Simulation summary

[CAM-B3LYP] In₅Sb₃S₃ (Pmm2): theoretical band gap = 2.84 eV
[MACE-MPA-0 (machine-learned potential)] cadmium metatitanate (R3c): formation enthalpy = -2.38 eV atom⁻¹; vs lab value: CdTiO3 (hexagonal, R-3): formation enthalpy -1186.6 kJ/mol (298 K)
[DFT-LDA] orthorhombic copper germanium selenide: mean density of states in a window of roughly ±0.2 eV centred on EF = 0.152 states/eV per atom
[DFT (PBEsol)] BaAl₂S₂Se₂ (Cccm) (remark: doubtful): electron effective mass = 0.63 mₑ
[hybrid DFT (HSE06)] Ag₂CuAsS₄ (I-42m): formation enthalpy = -0.19 eV atom⁻¹
[DFT (PBEsol)] Rb₂SeCl₆ (Fm-3m) (remark: without LO-TO splitting): highest Γ-point phonon frequency = 284 cm-1
[DFT (PBEsol)] Sr₃GeO (Imma): bulk modulus K = 50 GPa
[r²SCAN+rVV10] TiPtIn (P6₃/mmc): mean density of states in a window of roughly ±0.2 eV centred on EF = 0.617 states/eV per atom
[GFN1-xTB (tight binding)] SiGe (P63mc), -0.5% biaxial strain in the (10-10) plane: theoretical Eg^dir = 1.088 eV
[LDA (VWN)+SOC] Hf₂CSb (P6₃/mmc): mean density of states in a window of roughly ±0.2 eV centred on EF = 0.476 states/eV per atom
[DFT (PBEsol)] PdAuNiSn₂ (P3m1), +1% biaxial strain in the (10-10) plane: mean atomic volume = 18.2 Å³/atom
[vdW-DF2] HfZrTa₂V₄Ge₄ (I4mm): theoretical band gap = 0.00 eV
[hybrid DFT (HSE06)] AgInSeS (I2₁2₁2₁): formation enthalpy = -0.55 eV atom⁻¹
[MACE-MPA-0 (machine-learned potential)] MgZn3Se3Te (P3m1) (remark: without LO-TO splitting): highest Γ-point phonon frequency = 280 cm-1
[hybrid DFT (HSE06)] In2B2AsSb3 (P-4m2): formation enthalpy = 0.22 eV atom⁻¹
[HSEsol] Ta4GaC2P (P-6m2): lowest Γ-point phonon frequency excluding acoustic modes (imaginary reported as negative) = 84.19 cm-1
[WC] RbKZn₂Sb₂ (P-3m1): hole conductivity effective mass (directional harmonic mean) = 0.087 mₑ
[DFT-LDA] NaPtPO₄ (I4/mcm) (remark: doubtful: it includes the strain energy of another functional's geometry): formation enthalpy = -1.80 eV atom⁻¹
[DFT (r2SCAN)] BeCdGeO₄ (I-4): formation enthalpy = -2.02 eV atom⁻¹
[DFT-LDA] tungstenite (tungsten(IV) sulfide) (P6₃/mmc): theoretical Eg^dir = 1.886 eV; vs lab value: smallest direct gap 1.98 eV (300 K, A exciton transition energy, exciton binding not added)
[rVV10] Ir₄S₃OCl₄ (P3m1): hole conductivity effective mass (directional harmonic mean) = 1.404 mₑ, G_Hill = 22.21 GPa, Young's modulus (Voigt–Reuss–Hill average) = 57.18 GPa, c11 = 137.1 GPa, c12 = 37.69 GPa, c13 = 27.85 GPa
[PET-MAD-S 1.6 (machine-learned potential)] TiAl2Si2 (P-3m1) (remark: without LO-TO splitting): highest Γ-point phonon frequency = 397 cm-1
[hybrid DFT (HSE06)] GdCuMnGe2 (I-4m2): formation enthalpy = -0.53 eV atom⁻¹
[SevenNet-0 (machine-learned potential)] VFeSb (P6₃/mmc), +3% uniaxial strain along [1-100] (remark: doubtful: the cells may differ in a second way, such as a distortion that only some of them made, so their differences needn't come from the stated change): E(ε) − E(0) = -13.54 meV atom⁻¹, σ_uniaxial (tensile > 0) = -5.782 GPa
[DFT (PBEsol)] BeCdHgS₃ (P3m1): lowest Γ-point phonon frequency excluding acoustic modes (imaginary reported as negative) = 28.06 cm-1
[PET-OMat-S (machine-learned potential)] titanium nickelide (P4/nmm): mean atomic volume = 13.6 Å³/atom; vs lab value: TiNi (P21/m): volume 13.69 Å³/atom (diffraction)
[hybrid DFT (HSE06)] Mg₂HgZnTe₄ (P-4m2): theoretical band gap = 1.81 eV
[SOGGA11] HfPdCu₄ (F-43m): mean atomic volume = 14.4 Å³/atom
[DFT (PBEsol)] Ba4PBiO (I4mm), +0.75% shear strain between [100] and [001] (remark: without LO-TO splitting): highest Γ-point phonon frequency = 290 cm-1
[mBEEF] Ta₂PdAuAl₂ (C2/m): formation enthalpy = -0.46 eV atom⁻¹
[DFT (r2SCAN)] ScCuCo2C (P4/mmm) (remark: doubtful: the cells may be in different spin or electronic states, so their differences needn't come from the stated change): mean density of states in a window of roughly ±0.4 eV centred on EF = 0.672 states/eV per atom, maximum zone-centre vibrational frequency of the computational cell = 696.9 cm-1
[r²SCAN+D3(BJ)] Au₂Ga₂S₃Se (P3m1), at 3 GPa (remark: without LO-TO splitting): highest Γ-point phonon frequency = 354 cm-1